Ge on La's site next to Zr on La's site in hexagonal La2O3 (P-3m1) was studied in HSE06 hybrid DFT (remark: the host may rearrange around Ge_La–Zr_La(+3); shallow levels aren't counted), where its highest stable charge equals 3 e.
Within HSE06 hybrid DFT, the (011) surface of triclinic CuZn₂(AsO₄)₂ (P-1) (top layer Zn, then O, from the bulk band edges) is found to have an electron affinity of 4.03 eV.
The (11-20) surface of rhombohedral CdInAsS (R3m) (top layer CdInAsS, then CdInAsS, from the bulk band edges) was studied in HSE06 hybrid DFT, where its electron affinity equals 4.55 eV.
Within r2SCAN meta-GGA, the (010) surface of Fe3Co (Cmcm) (ending in Fe3Co over Fe3Co) is found to have a moment within spheres of topmost atoms (Fe) of 3.01 μB and a moment within spheres of topmost atoms (Co) of 1.96 μB.
A Li-on-Sr antisite defect in tetragonal Li₂SrGeS₄ (I-42m) was studied in r²SCAN with HSE06 band edges, where its unpaired electrons (charge +1) equals 0.00, its unpaired electrons (charge 0) equals 1 and its unpaired electrons (charge -1) equals 0.00.
Within r2SCAN meta-GGA, Mnᵢ migration in polar orthorhombic hafnium(IV) oxide (neutral charge state, unpaired electrons: 1) (remark: If the spin changes on the way, to 3 unpaired electrons, the barrier in r2SCAN could be as low as 1.61 eV; If the spin changes on the way, to 3 unpaired electrons, the barrier in HSE06 could be as low as 1.47 eV) is found to have a migration barrier (along [0 0 1]) of 2.19 eV and a upper bound on the migration barrier (within the (0 1 0) plane) of 2.46 eV.
Within r²SCAN+rVV10 with HSE06 band edges, a Se vacancy defect in orthorhombic AgInTeSe (I2₁2₁2₁) is found to have a unpaired electrons (charge +2) of 0.00, a unpaired electrons (charge 0) of 0.00 and a unpaired electrons (charge -1) of 1.
Within r²SCAN with HSE06 band edges, a Rh-on-Ag antisite defect in 3R-AgRhO₂ (in the growth that favours it most) (remark: further charges may be stable) is found to have a formation energy with Fermi level in mid gap of 1.54 eV.
Interstitial O in CaIn2O4 (Fd-3m) was studied in HSE06 hybrid DFT (remark: further charges may be stable), where its transition level above valence band (+1/0) equals 0.86 eV, its transition level below conduction band (+1/0) equals 2.70 eV, its transition level above valence band (0/-2) equals 3.01 eV and its transition level below conduction band (0/-2) equals 0.55 eV.
Interstitial O in orthorhombic yttrium orthoscandate (YScO₃) (Ibca) (in the growth that favours it most) was studied in r²SCAN with HSE06 band edges (remark: further charges may be stable), where its formation energy with Fermi level in mid gap equals 0.37 eV.
Sb vacancy in CdSbP (C2) was studied in HSE06 hybrid DFT, where its transition level above valence band (+1/0) equals 0.71 eV and its transition level below conduction band (+1/0) equals 0.00 eV.
The (100) surface of ThSi (Pnma) (ending in Th over Si) was studied in r2SCAN meta-GGA, where its work function equals 2.69 eV.
Within r2SCAN meta-GGA, orthorhombic terbium iridium boride (TbIr₂B₂) (Fddd) is found to have a volume of 14.6 Å³/atom.
An O vacancy defect in trigonal BaGeTeO₆ (P312) was studied in r²SCAN with HSE06 band edges (remark: further charges may be stable), where its zero phonon line (electron capture at charge +1) equals 2.63 eV, its relaxation energy (electron capture at charge +1) equals 1.43 eV, its mean phonon energy (electron capture at charge +1) equals 54 meV, its lower bound on the Huang Rhys factor (electron capture at charge +1) equals 26.2, its classical barrier to nonradiative capture (electron capture at charge +1) equals 0.25 eV and its emission peak if radiative (electron capture at charge +1) equals 1.20 eV.
Within r²SCAN+U, monoclinic Co₂V₂O₅(SeO₃)₂ (P2₁/m) is found to have a volume of 13.1 Å³/atom. Experimentally, Co2V2O5(SeO3)2 (P21/m) has a volume of 13.02 Å³/atom (292 K, diffraction).
Within r2SCAN meta-GGA, a self-trapped hole in BiO2 (C2/c) is found to have a trapping energy of 0.17 eV, a level above valence band of 0.67 eV and a distortion energy of 0.50 eV.
The (001) surface of triclinic trizinc diborate (Zn₃(BO₃)₂) (P-1) (top layer O, then ZnB, from the bulk band edges) was studied in HSE06 hybrid DFT, where its electron affinity equals 3.32 eV.
The (310) surface of tetragonal zinc carbodiimide (ZnCN₂) (I-42d) (top layer Zn, then N, half a plane of C₂N₄, C, Zn, N and Zn) was studied in r2SCAN meta-GGA, where its surface energy equals 0.61 J/m2.
The (110) surface of M-YTaO4 (C2/c) (ending in YO over O, from the bulk band edges) was studied in r2SCAN meta-GGA, where its electron affinity equals 0.96 eV.
Within r²SCAN with HSE06 band edges, K replacing Ba in alpha-BaHf(PO₄)₂ (remark: further charges may be stable) is found to have a zero phonon line (electron capture at charge 0) of 5.15 eV, a relaxation energy (electron capture at charge 0) of 1.57 eV, a mean phonon energy (electron capture at charge 0) of 83 meV, a classical barrier to nonradiative capture (electron capture at charge 0) of 2.05 eV, an emission peak if radiative (electron capture at charge 0) of 3.59 eV and an emission width at 300 K (electron capture at charge 0) of 0.89 eV.
The (31-1) surface of Zn2MnPd2O8 (C2/m) (ending in O over O and PdO) was studied in r2SCAN meta-GGA, where its outer atoms move out from slab middle (O) equals -0.04 Å.
An Y vacancy defect in orthorhombic barium yttrium oxide (BaY₂O₄) (Pnma) (site 4c at 0.07 0.25 0.39) was studied in HSE06 hybrid DFT (remark: further charges may be stable), where its transition level above valence band (+1/-1) equals 1.14 eV, its transition level below conduction band (+1/-1) equals 3.71 eV, its transition level above valence band (-1/-2) equals 1.24 eV, its transition level below conduction band (-1/-2) equals 3.61 eV, its transition level above valence band (-2/-3) equals 1.54 eV and its transition level below conduction band (-2/-3) equals 3.31 eV.
Within r2SCAN meta-GGA, the (100) surface of double perovskite Ba₂NiOsO₆ (top layer Ba₂O₂, then NiOsO₄) is found to have a work function of 2.64 eV.
Within r²SCAN with HSE06 band edges, As replacing Cr in zircon-type calcium chromate(VI) (remark: further charges may be stable) is found to have a zero phonon line (electron capture at charge 0) of 1.81 eV, a relaxation energy (electron capture at charge 0) of 0.94 eV, a mean phonon energy (electron capture at charge 0) of 55 meV, a lower bound on the Huang Rhys factor (electron capture at charge 0) of 17.0, a classical barrier to nonradiative capture (electron capture at charge 0) of 0.20 eV and an emission peak if radiative (electron capture at charge 0) of 0.88 eV.